Crystal & Space group & System & measured & Theory & Remark & Result \\
\hline
wurtzite ZnS & P63mc & Te substituting for S, 25% Te & undoped ZnS (2H, P63mc): band gap = 3.91 eV (2 K, gap at Gamma) & TASK & - & computed largest gap near E$_{F}$ 1.655 eV; computed energy of the lowest unoccupied state relative to the highest occupied state 1.655 eV \\
Nb$_{8}$Ta(100) & I4/mmm, no. 139 & d$_{slab}$ = 4.9 Å & - & DFT-LDA & doubtful & mean density of states in a window of roughly ±0.2 eV centred on E$_{F}$ 0.808 states/eV per atom \\
ZnCu$_{2}$SiS$_{2}$Se$_{2}$ & Fmm2, no. 42 & substitutional Ga impurity at the Si site, substitution level 1/4 & - & r2SCAN meta-GGA & - & computed largest gap near E$_{F}$ 1.200 eV; computed energy of the lowest unoccupied state relative to the highest occupied state 0.000 eV \\
Ni$_{3}$Mn & I4/mmm, no. 139 & - & Ni3Mn (Pm-3m): volume = 11.60 Å³/atom (diffraction) & PET-OMat-S (machine-learned potential) & not the ground state & V/N 11 Å^3/atom \\
NbGaBa$_{2}$O$_{6}$ & P4/mmm, no. 123 & substitutional F impurity at the O site (next to 1 Ga and 1 Nb), substitution level 1/24 & - & r2SCAN meta-GGA & doubtful & total spin magnetic moment of the cell 0.111 Bohr magnetons; maximum local spin moment 0.014 Bohr magnetons \\
Sc$_{5}$Si$_{2}$Te$_{2}$ & - & (001)-oriented slab, thickness ≈ 11 Å, indices referred to the ordered cell, La substituted for the outermost Sc & - & DFT (PBEsol) & - & WF 2.4 eV \\
BiSO3F & P21/m & (110) surface, 7.6 Å film & - & HSE06 hybrid DFT & - & computed smallest direct gap 4.605 eV \\
Pd6Sb2P & P31m & - & - & DFT (PBEsol) & - & mean density of states in a window of roughly ±0.4 eV centred on E$_{F}$ 0.544 states/eV per atom \\
HgBa$_{2}$AsSb(010) & P2$_{1}$/m, no. 11 & d$_{slab}$ = 7.1 Å & - & r2SCAN meta-GGA & - & conduction band minimum below the vacuum level 3.0 eV \\
Ni$_{2}$ZrMg(110) & Fm$\bar{3}$m, no. 225 & d$_{slab}$ = 6.6 Å & - & r2SCAN meta-GGA & - & mean density of states in a window of roughly ±0.2 eV centred on E$_{F}$ 0.679 states/eV per atom \\
SnPt$_{5}$ & Cmmm, no. 65 & neutral missing Pt atom (site 1 of 3), 36-atom simulation cell & - & HSE03 & - & mean density of states in a window of roughly ±0.4 eV centred on E$_{F}$ 0.601 states/eV per atom \\
Y$_{3}$MnAl$_{3}$Ge$_{2}$ & P$\bar{6}$2m, #189 & neutral Y vacancy, 27 atoms per supercell, pure elements as reference & - & r2SCAN meta-GGA & not the ground state & defect formation enthalpy ΔH$_{f}$ 2.9 eV \\
Al$_{3}$RhSc$_{2}$YSi$_{2}$ & Amm2, no. 38 & - & - & HLE17 & - & mean density of states in a window of roughly ±0.4 eV centred on E$_{F}$ 0.378 states/eV per atom \\
Zn$_{4}$Pd$_{2}$Pt$_{3}$(11$\bar{2}$0) & P$\bar{3}$m1, no. 164 & d$_{slab}$ = 6.4 Å & - & r2SCAN meta-GGA & - & mean density of states in a window of roughly ±0.2 eV centred on E$_{F}$ 0.340 states/eV per atom \\
BiGaSe3 & P21/m & - & - & HSE06 hybrid DFT & - & computed VBM–CBM gap 1.0 eV \\
MoTaS$_{3}$Se & R3m, no. 160 & substitutional As impurity at the Se site, substitution level 1/4 & - & r²SCAN+D3(BJ) & - & substitutional energy 1.6 eV \\
Hf2Ni12P7 & P-6 & Zr substituting for Hf (18-fold site), 1 in 4 & - & PBEsol+DMFT & - & max. long-lived d moment (PM state) 0.057 Bohr magnetons; maximum equal-time d-shell moment 1.001 Bohr magnetons \\
Bi$_{2}$MgBa$_{2}$ & C2/c, no. 15 & substitutional In impurity at the Mg site, substitution level 1/6 & - & r2SCAN meta-GGA & - & substitutional energy 1.0 eV \\
FrCrSe2 & R-3m & (11-20) surface, 5.8 Å film & - & HISS & - & maximum local spin moment 3.459 Bohr magnetons \\
In15Ga9Te12As2Se10 & Cm & far pair & - & r²SCAN+rVV10 & doubtful & total spin magnetic moment of the cell 0.349 Bohr magnetons; maximum local spin moment 0.045 Bohr magnetons \\
BaCu2In & R-3m & (11-20) surface, 4.5 Å film & - & rev-vdW-DF2 & doubtful: it includes the strain energy of another functional's geometry & E$_{surf}$ 0.8 J/m^2 \\
Cr3Si-type RhNb$_{3}$ & - & substitutional Cu impurity at the Rh site, substitution level 1/8 & - & PET-OMat-S (machine-learned potential) & - & substitutional energy 1.7 eV \\
Au2Sn3 & R-3c & (10-11) surface, 11.7 Å film & - & HSE06 hybrid DFT & - & mean density of states in a window of roughly ±0.2 eV centred on E$_{F}$ 0.396 states/eV per atom \\
Sr$_{2}$Ba$_{5}$ & - & (11$\bar{2}$0)-oriented slab, roughly 10 Å in thickness, a {110} face of the cubic parent, outermost barium substituted with lanthanum & - & DFT (PBEsol) & - & WF 2.8 eV \\